Calculated properties

When C7H9N (C2/c) at ambient pressure is measured, the volume is 9.41 Å³/atom (150 K, diffraction). When C₇H₉N (space group C2/c) (external pressure of 3 GPa) is calculated with PET-MAD-S 1.6+D3(BJ) (machine-learned potential), the V/N is 7.4 Å3/atom.
When MgHgZn₂TeSe₃ (space group P1) is calculated with r2SCAN meta-GGA, the V/N is 26.6 Å3/atom.
When Co₂Ni₂Cu₃ (space group Imm2) (uniaxial strain ∥ [001]: -0.5%) is calculated with r2SCAN meta-GGA, the V/N is 11.0 Å3/atom.
When SiS2 (I-42d) is measured, the volume is 21.34 Å³/atom (diffraction). We ran rSCAN on tetragonal SiS₂ (space group I4̄2d) and found that its V/N is 22.3 Å3/atom.
We ran DFT (PBEsol) on Mg2Hg2ZnTe5 (space group R3m) (R3m order with 0% unlike pairs) and found that its V/N is 32.8 Å3/atom.
When HfRhP (space group Pnma) (ε_biax = +3% in the (001) plane) is calculated with r2SCAN meta-GGA, the V/N is 15.5 Å3/atom.
We ran PET-MAD-S 1.6 (machine-learned potential) on Sr₄GaSi₃ (space group Pmm2) and found that its V/N is 28.5 Å3/atom.
When Mg₃Pd₄Ga₂ (space group P3̄m1) (ε_biax = -2.4% in the (0001) plane) is calculated with r2SCAN meta-GGA, the V/N is 15.0 Å3/atom.